Calculated properties

* indium gallium zinc oxide (space group Imma): PET-OMat-S (machine-learned potential) average κ_L at 300 K 10.43 W m-1 K-1, mean κ_lat of the monoisotopic crystal at T = 300 K 10.52 W m-1 K-1
* 1T-hafnium(IV) selenide: rVV10 average κ_L at 300 K 5.810 W m-1 K-1, κ_L perpendicular to c at 300 K 7.739 W m-1 K-1, lattice thermal conductivity κ_L along c at 300 K 1.952 W m-1 K-1, mean κ_lat of the monoisotopic crystal at T = 300 K 5.852 W m-1 K-1
* Sn2SiC3 (space group Imm2): r2SCAN average κ_L at 300 K 96.69 W m-1 K-1, mean κ_lat of the monoisotopic crystal at T = 300 K 156.0 W m-1 K-1
* Al3P2As (space group P-4m2), at 1 GPa: PET-OMat-S+D3(BJ) (machine-learned potential) average κ_L at 300 K 38.52 W m-1 K-1, κ_L perpendicular to c at 300 K 44.65 W m-1 K-1, lattice thermal conductivity κ_L along c at 300 K 26.28 W m-1 K-1, mean κ_lat of the monoisotopic crystal at T = 300 K 38.52 W m-1 K-1
* rhombohedral perovskite lanthanum aluminum oxide, +0.8% biaxial strain in the (10-10) plane: PET-MAD-S 1.6 (machine-learned potential) average κ_L at 300 K 9.031 W m-1 K-1, κ_L perpendicular to c at 300 K 8.611 W m-1 K-1, lattice thermal conductivity κ_L along c at 300 K 9.871 W m-1 K-1, mean κ_lat of the monoisotopic crystal at T = 300 K 9.039 W m-1 K-1; vs experiment: unstrained LaAlO3 (R-3c): thermal conductivity = 0.32 W/(cm K) (single crystal, substrate at superconducting YBCO bolometer operating temperature), thermal conductivity = 9 W/(m K) (295 K)
* ordered AlP0.5As0.5 (space group P-4m2), at 1 GPa: PET-MAD-S 1.6+D3(BJ) (machine-learned potential) average κ_L at 300 K 70.39 W m-1 K-1, κ_L perpendicular to c at 300 K 74.94 W m-1 K-1, lattice thermal conductivity κ_L along c at 300 K 61.28 W m-1 K-1, mean κ_lat of the monoisotopic crystal at T = 300 K 70.39 W m-1 K-1
* Mg6SeO5 (space group P31m): r2SCAN average κ_L at 300 K 14.57 W m-1 K-1, κ_L perpendicular to c at 300 K 13.06 W m-1 K-1, lattice thermal conductivity κ_L along c at 300 K 17.60 W m-1 K-1, mean κ_lat of the monoisotopic crystal at T = 300 K 15.26 W m-1 K-1
* TlKO2 (space group R3m): PET-OMAD-S (machine-learned potential) average κ_L at 300 K 4.453 W m-1 K-1, κ_L perpendicular to c at 300 K 5.263 W m-1 K-1, lattice thermal conductivity κ_L along c at 300 K 2.833 W m-1 K-1, mean κ_lat of the monoisotopic crystal at T = 300 K 4.464 W m-1 K-1
* CaO2 (space group Immm), -1.5% biaxial strain in the (100) plane: PET-OMat-S (machine-learned potential) average κ_L at 300 K 12.45 W m-1 K-1, mean κ_lat of the monoisotopic crystal at T = 300 K 12.57 W m-1 K-1
* SrTe2 (space group C2/c): PET-MAD-S 1.6 (machine-learned potential) average κ_L at 300 K 1.115 W m-1 K-1, mean κ_lat of the monoisotopic crystal at T = 300 K 1.119 W m-1 K-1
* B3P2Sb (space group Imm2): PET-OMat-S (machine-learned potential) average κ_L at 300 K 130.2 W m-1 K-1, mean κ_lat of the monoisotopic crystal at T = 300 K 143.4 W m-1 K-1
* SnGeO4 (space group I-4m2), -1% biaxial strain in the (001) plane: PET-OMAD-S (machine-learned potential) average κ_L at 300 K 11.29 W m-1 K-1, κ_L perpendicular to c at 300 K 11.73 W m-1 K-1, lattice thermal conductivity κ_L along c at 300 K 10.41 W m-1 K-1, mean κ_lat of the monoisotopic crystal at T = 300 K 11.43 W m-1 K-1